| formula | functional | remark | highest Γ-point phonon frequency [cm⁻¹] | experiment |
|---|---|---|---|---|
| wurtzite indium(III) arsenide | DFT (PBE) | without LO-TO splitting | 200 | InAs (P63mc): highest zone-centre phonon 217.2 cm⁻¹ (nanostructure, 78 K, Raman scattering) |